Within r2SCAN, NiAs-type manganese(II) selenide is found to have a volumetric mass density of 5.63 g/cm³, a formation energy ΔEcp relative to the most competing phases of 14 meV per atom and a crystal binding energy relative to isolated atoms of 3.80 eV per atom. Experimentally, MnSe (Fm-3m) has a cohesive energy of 680 kJ/mol (heats of formation). Experimentally, MnSe (cubic, Fm-3m) has a density of 5.45 g/cm³ (298 K).
Within r2SCAN+U, FeSiO3 (Pbca) is found to have a volume per atom of 11.0 A^3/atom. Experimentally, it has a volume of 10.94 Å³/atom (diffraction).
Mg2Si3(BF4)4F12 (P3) was studied in G0W0 from r2SCAN, before the exciton, where its calculated G0W0 band gap without excitonic effects equals 13.80 eV.
Within r2SCAN+U, NFO (NiFe₂O₄) (Cm) is found to have a maximum magnetic moment on an individual atom of 3.96 Bohr magnetons and a μ_0M_s of 0.00 T. When NiFe2O4 (inverse spinel, Fd-3m) is measured, the ordered moment is 4.73 μB (for Fe, octahedral B site, neutron diffraction). When NiFe2O4 (spinel, Fd-3m) is measured, the saturation magnetisation is 0.34 T (298 K).
Within r2SCAN, Sn₂ZnV₂ (P3m1) (remark: the magnetic order is undecided) is found to have a maximum magnetic moment on an individual atom of 1.77 Bohr magnetons, a μ_0M_s of 0.09 T, an abs((N_↑ − N_↓)/(N_↑ + N_↓)) at EF of 13 % and an energy gain of the FM state over the most stable alternative spin configuration of -88 meV per magnetic atom.
Within r2SCAN+rVV10, AlZnPO (P1) is found to have a net magnetization of 0.00 μB per atom.
ZnSrSb₃ (Pbcm) was studied in r2SCAN, where its net magnetization equals 0.00 μB per atom.
Within r2SCAN+rVV10, ZrPdF₈ (Cccm) is found to have a calculated VBM–CBM gap of 0.51 eV.